First-principles data

Crystal, Space group, System, Method, Remark, Result, experimental value
NiAs-type chromium antimonide(10-10) surface, P63/mmc, t_film = 7.0 Å, DFT-LDA, doubtful: a reported test of magnetic order or of stability may not show what is said of it, spin polarisation near the Fermi level 53.14 %, -
Zr4WC5, R-3m, "neutral C monovacancy (V_C) (site 3 of 3), supercell size: 30 atoms, reference: pure elements", DFT (r2SCAN), doubtful: it includes the strain energy of another functional's geometry, formation energy -0.24 eV, -
TaTe4, C2/c, "Bi substituting for Ta, 1 in 6", DFT (PBE), doubtful, substitution energy 1.83 eV, -
Ti2AlSi2Ge, C2, -, SCAN, doubtful: it includes the strain energy of another functional's geometry, energy of mixing from TiSiGe and TiAlSi in the Fdd2 structure -11.64 meV/atom, -
W2Mo2Se6TeS, P3m1, -, PBE+D3(BJ), -, density 8.261 g/cm³; mean distance to the nearest neighbour 2.528 Å; lattice constant a 3.287 Å; lattice constant c 25.62 Å; mean distance from Te to its 3 nearest neighbours 2.696 Å; mean distance from S to its 3 nearest neighbours 2.424 Å, -
LiCoAs(001) surface, P4/nmm, t_film = 18.2 Å, DFT (PBE), -, density of states within about 0.2 eV of the Fermi level 0.732 states/eV per atom, -
HfGeSn2O8, I-4m2, -, DFT (PBEsol), -, electron effective mass 0.16 electron masses, -
HfSiS, P4/nmm, -, DFT (r2SCAN), -, volume 16.6 Å³ per atom, volume 16.52 Å³/atom (diffraction)